| Crystal | Space group | Method | Remark | Volume [Å³ per atom] | experimental value |
|---|---|---|---|---|---|
| BiTaO2Se2 | Pm | MACE-MPA-0 (machine-learned potential) | doubtful: it relaxed to a cell whose proportions differ from the given one's by over 8% | 23 | - |
| Ge2TeSe | Pm | DFT-PBEsol | - | 25 | - |
| Mn2CuAuIn8 | P422 | DFT-PBEsol | not the ground state | 20 | - |
| hexagonal Ta2N | P-31m | PET-MAD-S 1.6 (machine-learned potential) | - | 13 | - |
| CsKTl2O2 | P-1 | vdW-DF2 | - | 30 | - |
| LiAg | P4/mmm | DFT (LDA) | - | 14 | LiAg (Pm-3m): volume = 15.90 Å³/atom (diffraction) |
| MgLiSn | F-43m | DFT-PBEsol | - | 21 | - |
| Li6La2C2SeS | Cm | DFT-PBE | - | 15 | - |